DFT results

formula & space group & case & method & theoretical min. direct gap [eV] & experiment \\
\hline
stannite-type CdCu$_{2}$GeTe$_{4}$ & - & uniaxially strained by +0.8% along [001] & evGW@r2SCAN & 0.370 & - \\
Al$_{2}$GaN$_{3}$ & #139 & at a pressure of 10 GPa & r²SCAN & 4.549 & Al2GaN3 (alloy, P63mc): band gap = 4.87 eV (film, optical transmittance and reflectance) \\
Zn2HgAsI3 & Pm & +2.4% biaxial strain in the (010) plane & sX-LDA & 1.297 & - \\
Ga2AlAs3 & I-4m2 & - & DD-RSH-CAM & 1.705 & - \\